Task: estimate the GGA-PBEsol result for Ca2ScAg3 (P4/mmm).
Answer: enthalpy of formation -0.29 eV per atom

Task: estimate the r2SCAN+rVV10 result for MoSnSSe3 (P3m1).
Answer: enthalpy of formation -0.38 eV per atom

Q: What does HSE give for Co2Si (P-62m)?
A: The enthalpy of formation is -0.28 eV per atom.
In experiments on Co2Si (Pnma), the formation enthalpy is -27.6 kcal/mol (298 K, listed as formation energy).

Task: estimate the HSE result for Al4N3Sb (Pmm2).
Answer: enthalpy of formation -0.81 eV per atom

Task: estimate the rVV10 result for Ge2TiF8 (C2/m).
Answer: enthalpy of formation -2.81 eV per atom

Q: What does GAM give for LiScTe2 (P-3m1)?
A: The enthalpy of formation is -0.78 eV per atom.

Q: What does HSE give for V2Ni4Al3Ga3 (I4/mmm)?
A: The enthalpy of formation is -0.50 eV per atom.

Q: What does rVV10 give for Hf3TaSe6Te2 (P2/m)?
A: The enthalpy of formation is -1.00 eV per atom.

Q: What does RPA@r2SCAN give for Y2IrRh (Fm-3m)?
A: The enthalpy of formation is -0.90 eV per atom.

Q: What does PET-OMat-S (machine-learned potential) give for RuCuNiAl3 (P3m1)?
A: The enthalpy of formation is -0.51 eV per atom.

Task: estimate the r²SCAN result for Ca2PN3 (Cmc2_1).
Answer: enthalpy of formation -1.27 eV per atom

Q: What does r²SCAN give for Pb5SSe3Te (R3m)?
A: The enthalpy of formation is -0.64 eV per atom.

Task: estimate the HSE result for MgCd5S2Te4 (P3m1).
Answer: enthalpy of formation -0.71 eV per atom

Q: What does RPA@r2SCAN give for B2NP (Pmn2_1)?
A: The enthalpy of formation is -0.38 eV per atom.

Q: What does r2SCAN+SOC give for HfTiNbGe (P4mm)?
A: The enthalpy of formation is -0.38 eV per atom.

Q: What does r²SCAN give for Rb2Ca2SbBi (P4mm)?
A: The enthalpy of formation is -0.95 eV per atom.

Task: estimate the SG4 result for CsRb2AgF4 (Imm2) (remark: doubtful: it includes the strain energy of another functional's geometry).
Answer: enthalpy of formation -2.11 eV per atom

Task: estimate the r²SCAN result for B19 TiPt.
Answer: enthalpy of formation -1.01 eV per atom

Q: What does OFR2 give for SiSe2 (P4_12_12)?
A: The enthalpy of formation is -0.11 eV per atom.
As measured, SiSe2 (Ibam) has a formation enthalpy of -180 kJ/mol (298 K, thermochemical tables).

Q: What does PET-OMat-S (machine-learned potential) give for WPtAg (P4/nmm)?
A: The enthalpy of formation is -0.12 eV per atom.

Q: What does r2SCAN+D3(BJ)+SOC give for K3H2F (P-3m1)?
A: The enthalpy of formation is -1.20 eV per atom.

Q: What does GGA-PBEsol give for Pt8B3C (P4/mmm)?
A: The enthalpy of formation is 0.17 eV per atom.

Q: What does SCAN give for SrRu2GeP (I4mm)?
A: The enthalpy of formation is -0.79 eV per atom.

Task: estimate the MACE-MPA-0 (machine-learned potential) result for CaZnO2 (Cmcm).
Answer: enthalpy of formation -2.26 eV per atom